Computed values

PET-OMat-S (machine-learned potential) gives H2KNaS2 [No. 6] (-1.5% equibiaxial strain in (001)) a volume per atom of 21.1 Å³ per atom.
PBE+D2 predicts that B1 AlN (+1.6% equibiaxial strain in (111)) has a lowest zone-center optical phonon frequency (negative if imaginary) of 420.9 cm⁻¹.
GGA-PBE predicts that rock-salt SbSn (-1% [111] uniaxial strain) has a volume per atom of 29.5 Å³ per atom. Experimentally, unstrained SbSn (Fm-3m) has a volume of 28.79 Å³/atom (diffraction).
DFT-LDA gives O4SnTi [No. 30] (remark: doubtful: it includes the strain energy of another functional's geometry) a ΔE_f of -2.69 eV per atom.
GGA-PBEsol gives Al3InP4 [P-43m] (on the lattice of InGa3P4) a mean distance to the closest neighbouring atom of 2.387 angstrom and a mean Al-site bond distance (CN = 4) of 2.370 angstrom.
PET-OMat-S (machine-learned potential) gives a sheet of InSe (-1.5% biaxial strain in its plane) a strain energy E_s of 3.259 meV atom⁻¹ and an average in-plane stress (tensile positive) of -0.988 N/m.
GGA-PBEsol gives CoGeNiSi [No. 25] (+0.8% [001] uniaxial strain) a largest Co–ligand distance in the first coordination shell of 2.962 angstrom and an average strain perpendicular to the loading direction of -0.253 %.
r²SCAN predicts that O9Ti2V4 [No. 165] has a highest spin moment of any atom of 2.320 μB.
PBE+U predicts that CoF5Rh [No. 15] has a highest spin moment of any atom of 2.780 μB.
SevenNet-0+D3(BJ) (machine-learned potential) predicts that CdMg2O4Sn [No. 6] (remark: without LO-TO splitting) has a maximum zone-center phonon frequency (no LO-TO splitting) of 597 cm⁻¹.
PBE+D3(BJ) gives WZ AlAs (+2% equibiaxial strain in (0001)) a volume per atom of 23.5 Å³ per atom. In experiments on unstrained AlAs (F-43m), the volume is 22.67 Å³/atom (diffraction).
r²SCAN gives ordered In0.5Al0.5Sb [No. 115] (under an applied pressure of 2 GPa) a lowest zone-center optical phonon frequency (negative if imaginary) of 49.49 cm⁻¹.
r2SCAN+rVV10 predicts that LuYFe4 [F-43m] has a magnetic moment of 1.21 Bohr magnetons per atom.
optB88-vdW gives zinc-blende InSb [F-43m] (+1% uniaxial strain along [001]) (remark: without LO-TO splitting) a maximum zone-center phonon frequency (no LO-TO splitting) of 169 cm⁻¹. In experiments on unstrained InSb (zincblende, F-43m), the highest zone-centre phonon is 179.6 cm⁻¹ (300 K, polarized micro-Raman).
AM05 predicts that MnPd [No. 166] (remark: not the ground state) has a magnetic moment of 2.14 Bohr magnetons per atom.
GGA-PBEsol gives HfNbP2 [No. 164] (P-3m1 ordered phase, 10% dissimilar pairs) a volumetric mass density of 8.294 g/cm3 and a mean distance to the closest neighbouring atom of 2.522 angstrom.
SCAN predicts that a two-dimensional structure of CdCl2 (remark: without LO-TO splitting) has a maximum zone-center phonon frequency (no LO-TO splitting) of 229 cm⁻¹.
HSE06@PBE predicts that AgNbO3 [No. 221] has a calculated smallest direct gap of 3.663 eV. As measured, AgNbO3 (Pbcm) has an optical gap of 2.8 eV (roughly, at an unstated temperature, by optical absorption, on a polycrystal).
r²SCAN gives Mg2O3Zn [No. 164] (-1% [0001] uniaxial strain) a volume per atom of 9.4 Å³ per atom.
PET-OMat-S (machine-learned potential) predicts that Fe4Pt [No. 139] (remark: without LO-TO splitting) has a maximum zone-center phonon frequency (no LO-TO splitting) of 281 cm⁻¹.
GGA-PBEsol predicts that O5TiW [No. 6] (-2% equibiaxial strain in (001)) has a volume per atom of 11.6 Å³ per atom.
revPBE gives CFeSnTi2 [No. 123] (same cell size and shape as FeMn2CSn) a magnetic moment of 0.21 Bohr magnetons per atom.
MACE-MPA-0 (machine-learned potential) predicts that AlAs6Ga5 [No. 21] has a ΔE_f of -0.37 eV per atom.
DFT-LDA predicts that Mo2VReS8 [Pmm2] (remark: doubtful: it includes the strain energy of another functional's geometry) has a ΔE_f of -1.04 eV per atom.
GGA-PBE gives Hf2KLaO6 [No. 38] a volume per atom of 14.1 Å³ per atom.
GGA-PBEsol gives pyrite-type O2Ru (under an applied pressure of 3 GPa) an average DOS within approximately ±0.4 eV of the Fermi level of 0.474 states/eV per atom.
GGA-PBEsol gives CsGaSeTe [No. 25] a ΔE_f of -0.56 eV per atom.
GGA-PBE gives LiFeP2O7 [P21] (remark: not the ground state; doubtful) a directionally averaged hole effective mass (harmonic mean) of 1.948 m_0.
LAK gives AgH2Li [No. 166] a calculated bandgap energy of 1.02 eV.
DFT-LDA predicts that BrCNaSr2 [No. 99] (+1.5% [100] uniaxial strain, lateral dimensions fixed) has a calculated bandgap energy of 0.00 eV.
PET-OMat-S (machine-learned potential) predicts that HfTi2VO8 [Cmmm] (remark: without LO-TO splitting) has a maximum zone-center phonon frequency (no LO-TO splitting) of 769 cm⁻¹.
r²SCAN predicts that Hf2Ti3N5 [C2/m] (+1.5% uniaxial strain along [001]) has a largest Hf–ligand distance in the first coordination shell of 2.269 angstrom and an average strain perpendicular to the loading direction of -0.382 %.